Computed values

We ran GGA-PBEsol on Cu₃SbS₄ (space group Amm2) (ordered Ima2 structure) (remark: doubtful: a label or description may not fit the structure that was computed) and found that its cell volume per atom is 18.3 Å^3/atom. Measurements on Cu3SbS4 (I-42m) find a volume of 19.55 Å³/atom (diffraction).

When Ba₂Li₆In (space group P-3m1) (uniaxially strained by -3% along [0001]) is calculated with LDA, the cell volume per atom is 26.1 Å^3/atom.

We ran PET-OMat-S (machine-learned potential) on CoCu₆Al₇ (space group P2/m) ((001) plane strained biaxially by -1.5%) and found that its cell volume per atom is 12.9 Å^3/atom.

When RbKC2O2 (space group Cmcm) is calculated with HSE, the cell volume per atom is 17.9 Å^3/atom.

When Cd4HgSe2Te3 (space group R3m) (at 1 GPa) is calculated with PET-OMAD-S (machine-learned potential), the cell volume per atom is 31.1 Å^3/atom.

We ran r²SCAN on ordered RuAs₁.₅P₀.₅ (space group Pm) ((001) plane strained biaxially by -1.2%) and found that its cell volume per atom is 16.0 Å^3/atom.

When CaO₂ (space group I4/mmm) (at 8 GPa) is calculated with LDA, the cell volume per atom is 10.5 Å^3/atom.

When Nb₃SnS₅Se₃ (space group P3m1) is calculated with rev-vdW-DF2, the cell volume per atom is 21.1 Å^3/atom.

We ran vdW-DF2 on Ca₂NCl (space group R-3m) and found that its cell volume per atom is 20.1 Å^3/atom.

We ran WC on Co3Ga (space group Fm-3m) and found that its cell volume per atom is 11.2 Å^3/atom.

We ran MACE-MPA-0 (machine-learned potential) on ScAl2CNO (space group R-3m) and found that its cell volume per atom is 11.3 Å^3/atom.

When Pt2TaS6 (space group C2/m) is calculated with rVV10, the cell volume per atom is 20.7 Å^3/atom.

We ran GGA-PBEsol on Pb₂Si₂CGe₃ (space group Cmm2) and found that its cell volume per atom is 22.6 Å^3/atom.

We ran rev-vdW-DF2 on CCl2F2 (space group Fdd2) and found that its cell volume per atom is 19.7 Å^3/atom.

When ordered Ga₂S₂Te₀.₅Se₀.₅ (space group Cm) is calculated with r2SCAN+D3(BJ), the cell volume per atom is 22.9 Å^3/atom.

We ran r²SCAN on Al₇P₆Sb (space group Cm) (at 1 GPa) and found that its cell volume per atom is 21.3 Å^3/atom.